Compound & Symmetry & System & experimental value & Functional & Result \\
\hline
Zr2N2S & P-3m1 & +2% biaxial strain in the (0001) plane, other dimensions held & - & mBJ & m_h* (harmonic average over directions) 0.529 m_e \\
hcp Y & P63/mmc & - & volume = 33.01 Å³/atom (diffraction) & GGA-PBE & V/N 32.8 Å³/atom \\